r2SCAN gives the (100) surface of La5IrGa2 (Pbam) (11.9 Å film) an average nearest-neighbor distance ⟨dNN⟩ of 2.968 angstrom, a film thickness measured between the outermost atomic centers of 10.93 angstrom and a shortest interatomic distance of 2.676 angstrom. r²SCAN+rVV10 predicts that the (11-20) surface of MnFe2Ni (P3m1) (7.3 Å film) has a WF of 4.03 eV. PBEsol gives a neutral tellurium antisite on the selenium site in a sheet of ZrTiSe2Te2 (36-atom cell) a WF of 5.01 eV. Measurements on In (I4/mmm) find a volume of 26.14 Å³/atom (diffraction). WC predicts that bcc indium has a volume of 26.3 Å3/atom. HSE06 gives the (100) surface of ZrPd6Au2 (C2/m) (12.6 Å film) (remark: doubtful: it includes the strain energy of another functional's geometry) a surface energy per unit area of 1.49 J m⁻². r2SCAN gives the (11-20) surface of InAuCuBi (P3m1) (6.5 Å film) a density of states within about 0.2 eV of the Fermi energy of 0.513 states/eV per atom. Experimentally, undoped Cu3PSe4 (Pmn21) has a band gap of 1.35 eV (optical band gap). HISS predicts that antimony substituting for phosphorus in copper selenophosphate (Cu3PSe4) (I-42m) (1 in 5) has a calculated width of the largest electronic gap close to EF of 1.573 eV and a calculated energy of the lowest unoccupied state relative to the highest occupied state of 1.573 eV. r2SCAN gives a neutral palladium antisite on the germanium site in HfPdGe (P6_3mc) (36-atom cell, from the pure elements) a ΔEf of 1.26 eV. r²SCAN+rVV10 predicts that a neutral palladium vacancy defect (12-fold site) in Pd6Sb2P (P31m) (27-atom cell, from the pure elements) has a ΔEf of 0.85 eV. HSE06 gives tin substituting for gallium in CaAg2Ga2 (I4/mmm) (1 in 18) a density of states within about 0.4 eV of the Fermi energy of 0.416 states/eV per atom. r2SCAN gives a neutral silicon antisite on the germanium site (site 1 of 2) in Ge2Si9C (Cm) (48-atom cell) a calculated width of the largest electronic gap close to EF of 0.581 eV and a calculated energy of the lowest unoccupied state relative to the highest occupied state of 0.581 eV. PBEsol predicts that Li4Ba2AsP3 (Amm2) has a volume of 20.1 Å3/atom. PBEsol predicts that the (100) surface of TaCo3 (I4/mmm) (7.2 Å film) has a magnetic moment of 0.54 Bohr magnetons per atom. PBEsol+DMFT predicts that the (010) surface of Sc3Ir2Co (Cmmm) (6.7 Å film) has a largest paramagnetic-state d-shell local moment at long times of 0.750 μ_B, a largest equal-time local magnetic moment of any d shell of 1.534 μ_B and a QP mass enhancement of 1.771. SOGGA predicts that MnP-type palladium monogermanide (Pnma) has a density of states within about 0.2 eV of the Fermi energy of 0.269 states/eV per atom. LDA gives Ir5Rh2Co7 (P3m1) (remark: doubtful: it includes the strain energy of another functional's geometry) a formation energy per atom of 0.13 eV per atom.